LaVO3 (Pnma): theory against experiment

Volume: calculated: r²SCAN 12.03 Å³/atom; GGA-PBE 12.13 Å³/atom; HSE 12.04 Å³/atom; r²SCAN+U 12.14 Å³/atom; CHGNet 0.3.0 (machine-learned potential) 12.67 Å³/atom; GGA-PBEsol 11.74 Å³/atom; SevenNet-0 (machine-learned potential) 12.68 Å³/atom; r²SCAN+U+rVV10 12.03 Å³/atom; r²SCAN+rVV10 11.92 Å³/atom | experiment: 12.08 Å³/atom (diffraction); 12.11 Å³/atom (diffraction)
Néel temperature: calculated: r²SCAN linear response, Monte Carlo 176 K | experiment: 142 K (perovskite, powder, weak spontaneous magnetization already appears below 148 K, ZFC magnetization peak); 145 K (orthorhombic perovskite); 137 K (perovskite)
Band gap: calculated: GGA-PBE 0.00 eV; HSE 2.65 eV; r²SCAN+U 1.36 eV; r²SCAN 0.65 eV; GGA-PBEsol 0.00 eV; DFT-LDA 0.00 eV; r²SCAN+rVV10 0.40 eV; r²SCAN+U+rVV10 1.13 eV | experiment: 1.0 eV (optical gap, perovskite, approximate value); 1.1 eV (optical gap, at an unstated temperature)
Curie-Weiss temperature: calculated: r²SCAN linear response -10 K | experiment: -665 K; -300 K (very approximate, Curie-Weiss law poorly obeyed)